Compound & Symmetry & System & experiment & Method & Remark & Result \\
\hline
P2 Ti1 & P6/mmm, no. 191 & - & - & PBEsol & - & atomic volume 14.1 Å³/atom \\
rocksalt BaS & - & - & static permittivity = 11.3 & PBEsol & - & ε(0) 14.5 \\
half-Heusler MgAgSb & - & - & MgAgSb (I-4c2): volume = 22.27 Å³/atom (diffraction) & PBEsol & - & atomic volume 22.6 Å³/atom \\
ordered Mg2Si0.5Ge0.5 & P4/mmm, no. 123 & - & - & LDA & - & atomic volume 20.7 Å³/atom \\
delta-TiCu & P4/mmm, no. 123 & - & - & PBEsol & - & basal-plane ρλ 4.721 10⁻¹⁶ Ω m²; ρ0 × λ (∥ c) 7.673 10⁻¹⁶ Ω m² \\
2H-AlAuO2 & P63/mmc, no. 194 & - & - & PET-OMat-S (machine-learned potential) & - & atomic volume 11.4 Å³/atom \\
HfZr3N4 & P4/mmm & - & - & PET-OMat-S (machine-learned potential) & - & compression modulus 240 GPa \\
Ba1 Li1 & Pm-3m, no. 221 & - & - & r²SCAN & - & atomic volume 44.3 Å³/atom \\
Al2 N4 Sc1 Y1 & R-3m, no. 166 & - & - & PET-MAD-S 1.6 (machine-learned potential) & - & compression modulus 202 GPa \\
C1 Ca1 S3 & R-3c, no. 167 & - & - & MACE-MPA-0 (machine-learned potential) & doubtful: it relaxed to a cell whose proportions differ from the given one's by over 8%; without LO-TO splitting & maximum zone-center phonon frequency (no LO-TO splitting) 863 cm-1 \\
rock-salt LiBr & Fm-3m & - & volume = 20.81 Å³/atom (diffraction) & PET-OMAD-S (machine-learned potential) & - & atomic volume 19.8 Å³/atom \\
C2 Ta1 Ti1 & P4/mmm, no. 123 & - & - & PBE & - & E_form -0.88 eV/atom \\
BaAu2 & P6/mmm & -0.5% biaxial strain in the (10-10) plane & unstrained BaAu2 (P6/mmm): volume = 27.44 Å³/atom (diffraction) & optB88-vdW & - & atomic volume 28.2 Å³/atom \\
zincblende AlAs & - & 3 GPa & AlAs (cubic, F-43m) at ambient pressure: band gap = 2.16 eV (indirect) & GW (G0W0 from PBEsol) & - & computed band gap 1.93 eV \\
Ba2 Si1 & Pnma, no. 62 & - & - & PET-OMAD-S (machine-learned potential) & - & compression modulus 24 GPa \\
ordered Rb0.25K0.75H & Pm-3m, no. 221 & - & - & HSE06@PBE & - & computed band gap 4.14 eV \\
Au2 Cu1 Y3 & P-3m1, no. 164 & - & - & PBE & - & E_form -0.67 eV/atom \\
Al1 Ir1 Ti1 & I4mm, no. 107 & - & - & r²SCAN & without LO-TO splitting & maximum zone-center phonon frequency (no LO-TO splitting) 379 cm-1 \\
Br2 Hg1 & R-3m, no. 166 & - & Br2 Hg1 (Cmc21): volume = 32.73 Å³/atom (diffraction) & PBE+D3(BJ) & - & atomic volume 30.0 Å³/atom \\
zincblende CdS & - & - & band gap = 2.42 eV (sphalerite, 298 K) & GW (G0W0 from PBE) & - & computed band gap 1.98 eV \\
Ga2AlPSb2 & I-4m2 & - & - & rSCAN & - & hole effective mass mh* harmonically averaged over directions 0.151 m0 \\
InAl2N3 & P3m1 & +3% biaxial strain in the (0001) plane & - & PBEsol & - & atomic volume 12.6 Å³/atom \\
Al1 Pb3 & Pm-3m, no. 221 & - & - & PBEsol & - & crystallographic density Dx 9.763 g/cm^3; mean nearest-neighbor separation 3.391 Å; lattice parameter a 4.796 Å; average distance d_avg from Pb to the 12 nearest atoms 3.391 Å; average distance d_avg from Al to the 12 nearest atoms 3.391 Å \\
Ag1 Mg4 Pd3 Sb4 & P-43m, no. 215 & - & - & PBEsol & - & compression modulus 83 GPa \\
B6 Hf1 Lu2 & R-3m, no. 166 & - & - & PBEsol & - & E_form -0.86 eV/atom \\
B1 Ga1 P2 & P3m1, no. 156 & (0001) in-plane biaxial strain of +1% & - & PBEsol & - & G_Hill 79.17 GPa; Young's modulus (Voigt–Reuss–Hill average) 189.8 GPa; elastic stiffness c11 204.7 GPa; elastic stiffness c12 46.47 GPa; elastic stiffness c13 37.78 GPa \\
Au1 O1 Rb3 & Pm-3m, no. 221 & using the K3AuO cell parameters & - & PBE & - & N(E) within ~0.2 eV of EF 0.203 states/eV per atom \\
Ti2Ga & P63/mmc & -3% biaxial strain in the (0001) plane & - & PBE+SOC & - & N(E) within ~0.2 eV of EF 0.998 states/eV per atom \\
C2 Ca1 Cd1 O6 & R-3, no. 148 & - & - & PBEsol & - & isotropic average of the lattice thermal conductivity tensor at 300 K 3.494 W/(m·K); 300 K lattice thermal conductivity (LTC) transverse to the c axis 3.736 W/(m·K); lattice thermal conductivity parallel to c (300 K) 3.010 W/(m·K); lattice thermal conductivity (κxx + κyy + κzz)/3 at 300 K with one isotope per element 3.513 W/(m·K) \\
Li1 N1 Zn1 & F-43m, no. 216 & - & a = 4.877 Å (fluorite type), density = 4.61 g/cm³ (antifluorite type) & PBEsol & - & lattice parameter a 4.859 Å; crystallographic density Dx 4.998 g/cm^3; mean nearest-neighbor separation 2.104 Å; average distance d_avg from N to the 8 nearest atoms 2.104 Å \\
ordered Mg0.5Zn0.5O & P3m1, no. 156 & +4.5% [0001] uniaxial strain & - & PBEsol & - & atomic volume 12.1 Å³/atom \\
As2 Ca1 Mo2 & I4/mmm, no. 139 & - & - & vdW-DF & - & softest optical mode frequency at q = 0 (negative if unstable) 86.01 cm-1 \\